DFT results

rhombohedral BaTiO3, at a pressure of 10 GPa
functional: DFT-PBE
volume: 12.5 Å³ per atom
experimental value: BaTiO3 (R3m) at ambient pressure: volume = 12.84 Å³/atom (diffraction)